Q: What does PBE give for OS3Zn4 [P-43m, #215]?
A: The bulk modulus is 80 GPa.

Q: What does revTPSS give for ordered Hf0.5Zr0.5C [P4/mmm, #123]?
A: The density of states within about 0.4 eV of the Fermi level is 0.155 states/eV per atom.

Q: What does PBEsol give for a (010)-oriented ordered Ta0.6Nb0.4C surface [Immm, #71] (thickness t = 6.7 Å)?
A: The mean distance to the nearest neighbour is 2.150 Å, the distance between the film's outermost nuclei is 4.625 Å and the shortest distance between two atoms is 2.071 Å.

Task: estimate the PBEsol result for a neutral Ge-on-Si antisite in SiGe5 [I-4m2] (30-atom cell, Ge-rich).
Answer: defect formation energy 0.00 eV

Q: What does PBE give for a neutral Ge vacancy (site 1 of 4) in SnGe4STe4 [Cm] (30-atom cell, from the pure elements)?
A: The defect formation energy is 0.70 eV.

Task: estimate the LDA (VWN) result for a (11-20)-oriented ordered Ba0.5Sr0.5F2 surface [R-3m, #166] (thickness t = 8.6 Å) (remark: doubtful: it includes the strain energy of another functional's geometry).
Answer: surface energy 0.55 J/m2

Q: What does vdW-DF-C09 give for rock-salt SSr?
A: The volume is 26.7 Å³/atom.
In the lab, it shows a volume of 27.26 Å³/atom (diffraction).

Task: estimate the PBEsol+D3(BJ) result for Al3PAs2 [I-4m2].
Answer: computed smallest direct gap 1.741 eV

Q: What does PBEsol give for Al3Ce [Pm-3m, #221] (remark: doubtful)?
A: The density of states within about 0.2 eV of the Fermi level is 1.640 states/eV per atom and the mean Fermi velocity is 1.894 10⁵ m/s.

Task: estimate the PBE result for Cd2GeO6Si [R3, #146] (remark: doubtful).
Answer: hole mass (harmonic mean over directions) 2.399 m_e

Task: estimate the PBEsol result for a neutral Si vacancy (site 4 of 5) in Si5C2Ge3 [Cm] (30-atom cell) (remark: doubtful: a label or description may not fit the structure that was computed).
Answer: density of states within about 0.4 eV of the Fermi level 0.187 states/eV per atom

Task: estimate the PET-OMAD-S (machine-learned potential) result for a (11-20)-oriented CuPt-type GaAs0.5Sb0.5 surface (thickness t = 8.3 Å).
Answer: surface energy 0.52 J/m2

Q: What does WC give for ZrOS [P213]?
A: The computed widest gap near the Fermi level is 2.330 eV and the computed gap between filled and empty levels is 2.330 eV.

Q: What does r2SCAN+rVV10 give for a sheet of Bi2SSeTe [R3m] (3 layers) (remark: doubtful)?
A: The electron affinity is 5.72 eV.

Q: What does PBEsol give for Br3CuRb [Pbcn, #60] (remark: not the ground state)?
A: The energy of formation is -1.00 eV/atom.

Q: What does LDA give for Sn2CGe [R3m]?
A: The density of states within about 0.4 eV of the Fermi level is 0.153 states/eV per atom, the shear modulus (Hill average) is 42.21 GPa, the Young's modulus (Hill average) is 107.3 GPa, the elastic constant C11 is 128.1 GPa, the elastic constant C12 is 49.85 GPa and the elastic constant C13 is 43.41 GPa.